At the DFT-PBEsol level, Ge2SnSi3N8 (Pm) shows a cell volume per atom of 11.9 Å3/atom.
At the PET-MAD-S 1.6 (machine-learned potential) level, rhombohedral germanium(II) telluride shows a cell volume per atom of 27.8 Å3/atom. As measured, GeTe (Fm-3m) has a volume of 26.81 Å³/atom (diffraction).